Computed values

formula & space group & method & remark & result & lab value \\
\hline
InSn2 & I4/mmm & PBEsol & doubtful: it relaxed to a cell whose proportions differ from the given one's by over 8% & DOS within ~0.2 eV of E_F 0.482 states/eV per atom; average Fermi velocity 11.77 10⁵ m/s; ħω_p (directional average) 9.447 eV; ab-plane unscreened plasma frequency 9.624 eV; Drude plasma energy ħω_p along the c axis 9.082 eV; ρ_0λ averaged over transport directions 7.855 10⁻¹⁶ Ω m² & - \\
hP12-tungsten diboride & P6_3/mmc, hexagonal & HISS & - & volume 9.0 Å^3/atom & volume = 8.91 Å³/atom (diffraction) \\